Simulation summary

r2SCAN predicts that Rb2Ca2SbBi (P4mm) (-3% uniaxial strain along [100]) has a static permittivity of 10.4.
r2SCAN+SOC predicts that HfInSb (P4/nmm) has a density of states within about 0.2 eV of the Fermi level of 0.298 states/eV per atom.
r2SCAN predicts that CaZn2TeO6 (R3) has a computed smallest direct gap of 2.780 eV.
r2SCAN gives SnBaTeO<sub>6</sub> (P-6c2) (constrained to the BaGeTeO<sub>6</sub> lattice) a lowest optical phonon at the zone centre (negative if imaginary) of 58.54 cm⁻¹, a mean electronic relative permittivity of 3.209, a long-wavelength refractive index (mean over directions) of 1.792 and a birefringence (extraordinary less ordinary index) of -0.064.
When unstrained NaLuS2 (R-3m) is measured, the volume is 21.49 Å³/atom (293 K, diffraction). PBEsol gives NaLuS2 (R-3m) (+3% biaxial strain in the (0001) plane) a volume of 22.0 Å³/atom.
PET-OMat-S (machine-learned potential) gives Zr2Cu2Si2AsP (P4mm) a shear modulus (Hill average) of 79.50 GPa, a Young's modulus (Hill average) of 198.0 GPa, an elastic constant C11 of 248.1 GPa, an elastic constant C12 of 78.51 GPa, an elastic constant C13 of 86.17 GPa and an elastic constant C33 of 178.9 GPa.
r2SCAN+D3(BJ) predicts that Y<sub>2</sub>La<sub>2</sub>O<sub>4</sub>TeSe (Amm2) has an energy of formation of -3.35 eV/atom.
mBJ predicts that VAl<sub>2</sub>AsO<sub>8</sub> (F-43m) has a computed band gap of 3.91 eV.
RS-DDH predicts that IrRbSe<sub>2</sub> (R-3m) has a computed band gap of 1.68 eV.
r2SCAN predicts that Zn<sub>2</sub>BeCdS<sub>4</sub> (P3m1) (strained +6.75% in shear between [1-100] and [0001]) (remark: without LO-TO splitting) has a top optical phonon of 590 cm-1.
PBEsol+DMFT gives HfMn3P2 (I4mm) a largest lasting moment of a d shell in the paramagnet of 3.074 μB and a largest instantaneous moment of a d shell of 3.338 μB.
MS2 predicts that CuBeF<sub>4</sub> (P2<sub>1</sub>/c) (remark: doubtful: it includes the strain energy of another functional's geometry) has an energy of formation of -2.26 eV/atom.
In the lab, Cu3Pd (Fm-3m) shows a band gap of 0 eV (a metal, no gap). optB88-vdW predicts that Cu3Au-type Cu<sub>3</sub>Pd has a computed band gap of 0.00 eV.
r2SCAN gives ordered chalcopyrite SnZnP<sub>2</sub> (uniaxially strained by +0.8% along [001]) (remark: without LO-TO splitting) a top optical phonon of 354 cm-1.
r2SCAN+SOC gives PtCsRbF<sub>6</sub> (P312) a computed band gap of 2.96 eV.
HSE06 predicts that IrRbAgKH<sub>6</sub> (F-43m) has a mean electron mass of 0.78 m_e.
PET-MAD-S 1.6+D3(BJ) (machine-learned potential) predicts that PdO<sub>2</sub> (P-3m1) has a bulk modulus of 74 GPa.
r2SCAN gives Nb<sub>2</sub>Ta<sub>2</sub>Hf (C2/m) an energy of formation of 0.06 eV/atom.
HSE06 gives LuCaNaH<sub>6</sub> (P-6) ((0001) biaxial strain, ε = -1.5%) a computed band gap of 4.21 eV.
PBEsol predicts that B<sub>4</sub>CO<sub>4</sub> (I-4) has a lowest optical phonon at the zone centre (negative if imaginary) of 474.3 cm⁻¹, a mean electronic relative permittivity of 3.817, a mean lattice thermal conductivity at 300 K of 150.8 W/(m K), a lattice thermal conductivity across the c axis at 300 K of 152.2 W/(m K), a mean lattice thermal conductivity at 300 K with a single isotope of each element of 160.8 W/(m K) and a long-wavelength refractive index (mean over directions) of 1.954.
TM predicts that LuCaS<sub>2</sub> (P4/mmm) has a computed band gap of 0.00 eV.
r2SCAN+rVV10 gives WRh3 (P63/mmc) a density of states within about 0.2 eV of the Fermi level of 0.724 states/eV per atom.
evGW0@r2SCAN gives In<sub>2</sub>CuPSe<sub>2</sub> (I-4m2) (at p = 4 GPa) a computed smallest direct gap of 0.382 eV.
r2SCAN gives AuGa4AlSb6 (P3m1) a volume of 29.0 Å³/atom.
optB88-vdW gives BaSr3S4 (Cmmm) a volume of 29.2 Å³/atom.
rSCAN gives In<sub>2</sub>Pd (Fm-3m) an energy of formation of -0.48 eV/atom.
r2SCANh predicts that Sr2GeO4 (P21/m) (at 4 GPa) has a computed band gap of 5.51 eV.
r2SCAN gives AlZr (Pnma) a volume of 19.4 Å³/atom.
PET-OMAD-S (machine-learned potential) predicts that AlTi<sub>2</sub>YC (P4/mmm) has an elastic Debye temperature of 551.1 K.
vdW-DF-C09 predicts that AlIrHfCa (F-43m) has a volume of 17.6 Å³/atom.
revTPSS predicts that PdMo<sub>2</sub>V<sub>3</sub> (P4/mmm) has a density of states within about 0.2 eV of the Fermi level of 1.077 states/eV per atom.
HISS predicts that AlGaNAs (Pmc21) has a computed band gap of 1.07 eV.